First-principles data

- Ge4 Se14 Y5 (P1): r2SCAN+rVV10 calculated energy gap 0.27 eV
- corundum-type Mg4Ta2O9 (P-3c1): r2SCANh calculated energy gap 5.77 eV
- Be1 Cs1 P5 Si3 (C2/c): HSE06 calculated energy gap 1.58 eV
- Ho1 Sc7 Se2 (Pma2): r²SCAN (remark: 4f levels left out) calculated energy gap 0.00 eV
- N3 O2 P1 Sr1 Y2 (Fmm2): HSE06 calculated energy gap 2.79 eV
- AcF3 (P63/mmc): HSE06 calculated energy gap 9.05 eV
- Ga4 Li2 Mg5 Te12 (P1): HSE06 calculated energy gap 2.33 eV
- Al1 In1 O3 (Pnma): G0W0 with spin-orbit coupling calculated energy gap 4.75 eV
- Al3 Ga1 N4 (P3m1): HSE06 calculated energy gap 4.70 eV; vs lab value: Al0.75Ga0.25N (alloy, wurtzite, P63mc): band gap 5.25 eV (film, 300 K, deep-UV photoluminescence)
- spinel CdSc2Se4: DD-RSH-CAM with spin-orbit coupling calculated energy gap 1.56 eV
- Li1 S4 Tl1 Zr2 (R-3m): r²SCAN calculated energy gap 0.00 eV
- Ge1 K2 S4 Si1 (Pmn2_1): HSE06 calculated energy gap 3.07 eV
- Bi1 La5 O36 Sb6 Ti6 (C2): HSE06 calculated energy gap 4.12 eV
- As4 Ga1 Sc3 (P-43m): G0W0 with spin-orbit coupling calculated energy gap 1.58 eV
- TiSn2O6 (P-421m): HSE06 calculated energy gap 3.26 eV
- KC3ON4H (C2/c): HSE06 calculated energy gap 3.79 eV
- CsTi6SnBi3 (C2/m), no spin: r2SCAN+rVV10 calculated energy gap 0.00 eV
- pyrite-type MgSe2: DD-r2SCANH with spin-orbit coupling calculated energy gap 2.99 eV
- Bi1 Na1 Se2 (I4_1/amd): HSE06 with spin-orbit coupling calculated energy gap 0.06 eV
- YBiAsCl3 (P-3): DD-r2SCANH with spin-orbit coupling calculated energy gap 1.61 eV
- Mg9 P20 Pd1 Si10 (P1): HSE06 calculated energy gap 1.63 eV
- O12 Pt1 Ti5 (F222): r2SCAN+U calculated energy gap 1.85 eV
- As4 Cr1 Mo4 (I4/m): GGA-PBEsol calculated energy gap 0.00 eV
- montroydite (mercury(II) oxide): G0W0 with spin-orbit coupling calculated energy gap 2.42 eV; vs lab value: band gap 2.2 eV
- Ga5 Ir1 O15 Si3 (P2_1/m): HSE06 calculated energy gap 3.19 eV
- orthorhombic silicon diphosphide (Pnma): HSE06 calculated energy gap 2.15 eV; vs lab value: optical gap 2.06 eV (5.5 K, A-exciton photoluminescence)
- Ac3 Bi1 S3 (P2_13): r2SCAN+rVV10 calculated energy gap 1.45 eV
- La1 Rb1 Se2 (R-3m): HSE06 calculated energy gap 3.00 eV
- Mg2AuInS4 (Pmn21): HSE06 calculated energy gap 2.22 eV
- Bi4 Cu1 Mg2 Ni1 Sm2 (Pmm2): HSE06+D3 (remark: 4f levels left out) calculated energy gap 0.00 eV
- Cu2CdGe3S8 (P2): r²SCAN calculated energy gap 1.18 eV
- Ir1 Pa1 Si1 (F-43m): HSE06 calculated energy gap 0.76 eV